First-principles data

In2PSb (P-4m2) (on the lattice of In2PAs) was studied in PBEsol+D3(BJ)-ATM (remark: without LO-TO splitting), where its highest zone-center phonon equals 341 cm-1. Within WC, KCdSb (P4/nmm, #129) (biaxially strained by +3% in the (001) plane, cell otherwise fixed) (remark: without LO-TO splitting) is found to have a highest zone-center phonon of 141 cm-1. Within DFT (PBE), ordered Mg₀.₂₅Cd₀.₂₅Zn₀.₅O (R3m, #160) (remark: without LO-TO splitting) is found to have a highest zone-center phonon of 592 cm-1. Within PET-OMat-S (machine-learned potential), pyrite-type RuS₂ (remark: without LO-TO splitting) is found to have a highest zone-center phonon of 416 cm-1. ordered InTe₀.₂₅Se₀.₅S₀.₂₅ (P3m1, #156) was studied in PBE+D3(BJ) (remark: doubtful; without LO-TO splitting), where its highest zone-center phonon equals 246 cm-1. ordered In₀.₅Al₀.₅P (P4̄m2, #115) was studied in PET-MAD-S 1.6 (machine-learned potential) (remark: without LO-TO splitting), where its highest zone-center phonon equals 407 cm-1. Within MACE-MPA-0 (machine-learned potential), Ru₂PdIrSi₂ (P6̄m2, #187) (remark: without LO-TO splitting) is found to have a highest zone-center phonon of 354 cm-1. Within rev-vdW-DF2, HfSSe (C2/m) (at 3 GPa) (remark: without LO-TO splitting) is found to have a highest zone-center phonon of 314 cm-1. MgScSe₂I (I4̄m2, #119) was studied in PET-MAD-S 1.6 (machine-learned potential) (remark: without LO-TO splitting), where its highest zone-center phonon equals 288 cm-1. BaCrSb₂ (I4/mmm, #139) was studied in SevenNet-l3i5 (machine-learned potential) (remark: doubtful: it relaxed to a cell whose proportions differ from the given one's by over 8%; without LO-TO splitting), where its highest zone-center phonon equals 130 cm-1. Within GFN1-xTB (tight binding), ordered Ge₀.₂₅Si₀.₇₅ (P2/m, #10) (uniaxially strained by -1% along [100]) (remark: without LO-TO splitting) is found to have a highest zone-center phonon of 445 cm-1. As measured, Ge0.25Si0.75 (diamond-type random alloy, Fd-3m) has a highest zone-centre phonon of 502 cm⁻¹ (film, 300 K, Raman scattering). TaRuAlCo (Pmmm) was studied in PET-OMat-S (machine-learned potential) (remark: without LO-TO splitting), where its highest zone-center phonon equals 352 cm-1. Within PBE+D3(BJ), matlockite-type CaHBr (biaxially strained by +2% in the (001) plane) (remark: without LO-TO splitting) is found to have a highest zone-center phonon of 996 cm-1. Within DFT (PBEsol), SiC (Amm2, #38) (biaxially strained by +3% in the (001) plane) (remark: without LO-TO splitting) is found to have a highest zone-center phonon of 848 cm-1. Experimentally, unstrained SiC (3-layer polytype, F-43m) has a highest zone-centre phonon of 795 cm⁻¹ (Raman). Within DFT-LDA, SnPtS4 (P2/m) (remark: without LO-TO splitting) is found to have a highest zone-center phonon of 343 cm-1. LiYS₂ (R3̄m, #166) was studied in DFT (PBEsol) (remark: without LO-TO splitting), where its highest zone-center phonon equals 309 cm-1.